Simulation summary

| compound | space group | case | theory | remark | theoretical band gap [eV] | expt. |
|---|---|---|---|---|---|---|
| TaNbAsBi | #44 | - | GGA-PBE | - | 0.00 | - |
| Ge2SiN4 | #11 | (001) biaxial strain, ε = +0.8% | HSE06@PBE | - | 4.51 | - |
| ScNbAs2 | #187 | under 2.5 GPa | GGA-PBEsol | - | 0.00 | - |
| CoNi3Ge2Si2 | #6 | - | DFT-LDA | - | 0.00 | - |
| wurtzite ZnSe | P63mc | started as wurtzite | HSE06@PBE | - | 2.41 | band gap = 2.8 eV (wurtzite, 0 K, direct) |
| NiFe | #166 | -1% uniaxial deformation along [0001] | GGA-PBEsol | - | 0.00 | - |
| ordered Ge0.25Si0.75C | #156 | - | GGA-PBEsol | - | 1.87 | - |
| indium monosulfide | #12 | - | r2SCAN+rVV10 | - | 1.41 | InS (orthorhombic, Pnnm): band gap = 1.9 eV |
| ordered Mg0.5Cd0.5S | #156 | -3% axial strain along [11-20] at fixed cross-section | GGA-PBEsol | - | 1.89 | - |
| BiFe2AlO6 | #146 | - | HSE | - | 2.66 | - |
| ScInN2 | P4/mmm | -1% uniaxial strain along [100] | HSE | - | 1.67 | - |
| CoNi4Si10 | #87 | (001) biaxial strain, ε = +2% | GGA-PBEsol | - | 0.00 | - |
| Sr2AlBiO6 | #123 | lattice parameters set to Sr2AlTaO6 values | GGA-PBE | - | 0.00 | - |
| PbSnTe2 | #123 | - | WC | - | 0.00 | - |
| Ga4AsN3 | #215 | - | r2SCAN0 | doubtful: the k-mesh, or the interpolation on it, may be too coarse | 0.89 | - |
| ordered Sn0.125Si0.875C | #8 | sheared by +4.5% between the [001] and [010] axes | LAK | - | 2.04 | - |
| thallous sulfide | #194 | - | PBE+D3 | - | 0.15 | Tl2S (R-3): band gap = 1.2 eV |
| SnSb2O4 | #166 | under 0.5 GPa | PBE+D3(BJ) | - | 0.00 | - |
| La2NCl3 | #72 | (001) biaxial strain, ε = +1% | GGA-PBE | - | 3.39 | - |
| rutile SnO2 | P42/mnm | - | HSEsol | - | 2.69 | band gap = 3.7 eV (rutile) |
| FeB-type hafnium monosilicide | - | -1% uniaxial deformation along [100] | GGA-PBE | - | 0.00 | - |
| ZrRu6Si6 | #191 | lattice parameters set to ZrCo6Si6 values | GGA-PBEsol | - | 0.00 | - |
| cubic lead hafnate | #221 | - | r²SCAN | - | 2.93 | PbHfO3 (perovskite, Pbam): band gap = 3.4 eV (optical measurement) |
| HFeSe2 | #58 | (001) biaxial strain, ε = +2.4% | PW91 | - | 0.00 | - |